Calculated properties

SZO [P4/mbm] was studied in WC (remark: doubtful: it includes the strain energy of another functional's geometry), where its ΔE relative to Pnma equals 19.50 meV atom⁻¹.
Within HSE06@PBE, defect chalcopyrite zinc gallium selenide (ε_biax = +3% in the (001) plane) is found to have a calculated minimum direct energy gap of 2.036 eV. As measured, unstrained ZnGa2Se4 (I-4) has a band gap of 2.47 eV (powder, 295 K, diffuse reflectance).
Within PBE, CdFe4P4S [I4/mmm] (remark: doubtful: it includes the strain energy of another functional's geometry) is found to have a formation energy of 0.15 eV/atom.
Within HSE03, BiSc2F9 [Cmmm] (lattice fixed to that of YSc2F9) is found to have a calculated minimum direct energy gap of 5.812 eV.
Within SevenNet-l3i5 (machine-learned potential), CrOsHgZn [P4mm] (at 8 gigapascals) is found to have an average volume per atom of 14.9 A^3/atom.
Within PBE0@PBE, CsKCl2 [R-3m] (at 2 gigapascals) is found to have a calculated VBM–CBM gap of 7.41 eV.
Within r2SCAN, an atomically thin sheet of Sn2VSe6 (biaxially strained in plane by +1.5%) is found to have a WF of 5.99 eV.
Within PBE+D3(BJ), CdZn3S3Se [P3m1] (ε_biax = +1.5% in the (0001) plane) is found to have a calculated minimum direct energy gap of 1.405 eV.
Li2TiWF12 [R-3m] (ε_biax = -3% in the (0001) plane) was studied in LDA, where its direction-averaged hole mass m_h (harmonic mean) equals 5.046 m0.
hafnium orthosilicate [Cmmm] was studied in PBEsol, where its average volume per atom equals 10.2 A^3/atom. As measured, HfSiO4 (I41/amd) has a volume of 10.73 Å³/atom (diffraction).
Mg14AlGa [P-6m2] was studied in optB88-vdW (remark: doubtful: it includes the strain energy of another functional's geometry), where its formation energy equals -0.01 eV/atom.
Within PBEsol, Au3In2Ag [C2/m] is found to have an electronic density of states near the Fermi level (within about 0.2 eV) of 0.261 states/eV per atom.
Within r2SCAN+rVV10, CuCrNI [R3m] (at 4 gigapascals) (remark: not the ground state) is found to have a magnetic moment of 0.79 Bohr magnetons per atom.
W2Se3Te [P3m1] (ε_biax = +2% in the (0001) plane) was studied in MS2, where its average electron effective mass equals 0.46 m0.
GaAl3N4 [P3m1] (+1.5% biaxial strain in the (0001) plane) was studied in MACE-MPA-0 (machine-learned potential), where its ΔE vs. the undeformed cell equals 6.291 meV atom⁻¹ and its average in-plane stress (tensile positive) equals 6.009 GPa.
Within HSE06@PBE, GaAlBN3 [P3m1] (at 4.5 GPa) is found to have a calculated VBM–CBM gap of 4.74 eV.